DFT results

[DFT (r2SCAN)] α-KNO3 (Pnma): elastic shear modulus = 9.1 GPa, Young's modulus E = 23.7 GPa, ν = 0.30, mass density = 2.16 g cm⁻³, bulk modulus = 18.5 GPa, A_U = 0.41 [observed: shear modulus 7.17 GPa, Young's modulus 18.9 GPa, Poisson's ratio 0.32, density 2.109 g/cm³ (orthorhombic, 289 K)]
[r2SCAN+rVV10] YTeI (Pmmn, no. 59): elastic shear modulus = 14.4 GPa, Young's modulus E = 35.3 GPa, ν = 0.23, mass density = 4.99 g cm⁻³, bulk modulus = 18.1 GPa, A_U = 2.1
[DFT (r2SCAN)] NbW4Si10 (I4/mmm): elastic shear modulus = 191 GPa, Young's modulus E = 445 GPa, ν = 0.17, mass density = 9.01 g cm⁻³, bulk modulus = 222 GPa, A_U = 0.24
[DFT (r2SCAN)] LuTi₂Ga₄ (I4/mmm, no. 139): elastic shear modulus = 65.4 GPa, Young's modulus E = 163 GPa, ν = 0.24, mass density = 7.56 g cm⁻³, bulk modulus = 105 GPa, A_U = 0.36
[r2SCAN+rVV10] C8H19AlCl2N2 (P21): elastic shear modulus = 5.0 GPa, Young's modulus E = 12.6 GPa, ν = 0.27, mass density = 1.34 g cm⁻³, bulk modulus = 9.0 GPa, A_U = 1.2
[r2SCAN+U] Ni₃B₇O₁₃I (F4̄3c, no. 219): elastic shear modulus = 99.8 GPa, Young's modulus E = 251 GPa, ν = 0.26, mass density = 4.45 g cm⁻³, bulk modulus = 171 GPa, A_U = 0.21
[DFT (r2SCAN)] EuEr₂S₄ (Pnma, no. 62): elastic shear modulus = 37.2 GPa, Young's modulus E = 93.9 GPa, ν = 0.26, mass density = 6.20 g cm⁻³, bulk modulus = 64.7 GPa, A_U = 0.24 [observed: density 6.1 g/cm³ (CaFe2O4 type, directly measured density)]
[DFT (r2SCAN)] Ca2Pd3Si5 (Ibam): elastic shear modulus = 45.0 GPa, Young's modulus E = 119 GPa, ν = 0.33, mass density = 5.20 g cm⁻³, bulk modulus = 113 GPa, A_U = 0.58
[DFT (r2SCAN)] BaMgIn2Ga (I-4m2): elastic shear modulus = 23.9 GPa, Young's modulus E = 59.9 GPa, ν = 0.25, mass density = 5.50 g cm⁻³, bulk modulus = 40.4 GPa, A_U = 0.15
[DFT (r2SCAN)] Y₃Mg₃RhPdCu (P6̄, no. 174): elastic shear modulus = 22.4 GPa, Young's modulus E = 61.0 GPa, ν = 0.36, mass density = 5.35 g cm⁻³, bulk modulus = 73.6 GPa, A_U = 0.55
[DFT (r2SCAN)] La₂Rh₃ZnSi₄ (P4̄m2, no. 115): elastic shear modulus = 44.0 GPa, Young's modulus E = 119 GPa, ν = 0.35, mass density = 7.12 g cm⁻³, bulk modulus = 135 GPa, A_U = 0.96
[DFT (r2SCAN)] Sr₂CaPd₄Ga₃ (P4̄m2, no. 115): elastic shear modulus = 18.3 GPa, Young's modulus E = 50.4 GPa, ν = 0.38, mass density = 6.57 g cm⁻³, bulk modulus = 69.4 GPa, A_U = 0.37
[r2SCAN+rVV10] Mg₂Cd₂Te₃Se (C2, no. 5): elastic shear modulus = 13.8 GPa, Young's modulus E = 37.5 GPa, ν = 0.35, mass density = 4.75 g cm⁻³, bulk modulus = 43.0 GPa, A_U = 1.0
[DFT (r2SCAN)] Ti₃Ag (P4/nmm, no. 129): elastic shear modulus = 39.5 GPa, Young's modulus E = 106 GPa, ν = 0.34, mass density = 6.06 g cm⁻³, bulk modulus = 112 GPa, A_U = 2.1
[DFT (r2SCAN)] Cu2ZnSnS4 (Pmn21): elastic shear modulus = 31.8 GPa, Young's modulus E = 83.8 GPa, ν = 0.32, mass density = 4.60 g cm⁻³, bulk modulus = 76.2 GPa, A_U = 0.29 [observed: Cu2ZnSnS4 (ordered kesterite, I-4): bulk modulus 74 GPa (300 K, high-pressure powder XRD); Cu2ZnSnS4 (tetragonal): density 4.55 g/cm³ (calculated from X-ray cell)]
[r2SCAN+rVV10] C₁₀H₁₀N₄O (Cc, no. 9): elastic shear modulus = 4.1 GPa, Young's modulus E = 11.2 GPa, ν = 0.37, mass density = 1.44 g cm⁻³, bulk modulus = 14.0 GPa, A_U = 2.8
[r2SCAN+rVV10] Ge2SbTe4 (C2/m): elastic shear modulus = 17.0 GPa, Young's modulus E = 44.8 GPa, ν = 0.31, mass density = 6.12 g cm⁻³, bulk modulus = 39.7 GPa, A_U = 0.64 [observed: Ge2SbTe4 (NaCl type, metastable, Fm-3m): density 6.23 g/cm³ (film, X-ray reflectometry)]
[r2SCAN+rVV10] La₄SiTe₂Se (P2/m, no. 10): elastic shear modulus = 34.4 GPa, Young's modulus E = 87.2 GPa, ν = 0.27, mass density = 6.03 g cm⁻³, bulk modulus = 62.6 GPa, A_U = 1.9
[DFT (r2SCAN)] MnZr₃Se₆ (R3̄, no. 148): elastic shear modulus = 35.5 GPa, Young's modulus E = 86.8 GPa, ν = 0.22, mass density = 5.70 g cm⁻³, bulk modulus = 51.1 GPa, A_U = 0.37
[DFT (r2SCAN)] Mn2Zn5 (C2/c): elastic shear modulus = 44.0 GPa, Young's modulus E = 114 GPa, ν = 0.29, mass density = 7.33 g cm⁻³, bulk modulus = 90.7 GPa, A_U = 0.22
[DFT (r2SCAN)] Pd4Pt2Ag (R-3m): elastic shear modulus = 56.7 GPa, Young's modulus E = 155 GPa, ν = 0.36, mass density = 14.3 g cm⁻³, bulk modulus = 191 GPa, A_U = 1.1
[r2SCAN+U] ZnMnTi(PO₄)₃ (Cc, no. 9): elastic shear modulus = 36.3 GPa, Young's modulus E = 100 GPa, ν = 0.38, mass density = 3.47 g cm⁻³, bulk modulus = 135 GPa, A_U = 2.5
[DFT (r2SCAN)] Au₈In₂Bi (P1̄, no. 2): elastic shear modulus = 16.1 GPa, Young's modulus E = 45.4 GPa, ν = 0.41, mass density = 14.9 g cm⁻³, bulk modulus = 73.7 GPa, A_U = 1.2
[DFT (r2SCAN)] CaCuP₄O₁₂ (C2/c, no. 15): elastic shear modulus = 18.8 GPa, Young's modulus E = 48.7 GPa, ν = 0.29, mass density = 3.06 g cm⁻³, bulk modulus = 28.1 GPa, A_U = 4.5
[DFT (r2SCAN)] La2RhZn2 (C2/m): elastic shear modulus = 18.1 GPa, Young's modulus E = 49.2 GPa, ν = 0.36, mass density = 6.96 g cm⁻³, bulk modulus = 56.4 GPa, A_U = 0.56
[r2SCAN+rVV10] SrCuCrTe₃ (Cmcm, no. 63): elastic shear modulus = 23.9 GPa, Young's modulus E = 61.4 GPa, ν = 0.29, mass density = 6.29 g cm⁻³, bulk modulus = 47.1 GPa, A_U = 0.90
[DFT (r2SCAN)] CuGe2As3 (Imm2): elastic shear modulus = 41.8 GPa, Young's modulus E = 105 GPa, ν = 0.26, mass density = 5.45 g cm⁻³, bulk modulus = 72.0 GPa, A_U = 0.46
[DFT (r2SCAN)] Hf₂ZrIrN (Cmcm, no. 63): elastic shear modulus = 91.8 GPa, Young's modulus E = 238 GPa, ν = 0.30, mass density = 13.2 g cm⁻³, bulk modulus = 193 GPa, A_U = 0.38
[DFT (r2SCAN)] Ba3Pd4Al2 (C2/m): elastic shear modulus = 16.0 GPa, Young's modulus E = 42.8 GPa, ν = 0.34, mass density = 6.36 g cm⁻³, bulk modulus = 42.6 GPa, A_U = 0.55
[r2SCAN+U] K₂CoO₂ (P2₁/c, no. 14): elastic shear modulus = 13.7 GPa, Young's modulus E = 36.5 GPa, ν = 0.33, mass density = 2.95 g cm⁻³, bulk modulus = 34.3 GPa, A_U = 0.51
[DFT (r2SCAN)] Sc6CoPt5 (Cmmm): elastic shear modulus = 51.8 GPa, Young's modulus E = 138 GPa, ν = 0.34, mass density = 10.4 g cm⁻³, bulk modulus = 141 GPa, A_U = 0.14
[DFT (r2SCAN)] CaCu₂GeSi (I4mm, no. 107): elastic shear modulus = 53.9 GPa, Young's modulus E = 136 GPa, ν = 0.26, mass density = 5.35 g cm⁻³, bulk modulus = 93.8 GPa, A_U = 0.24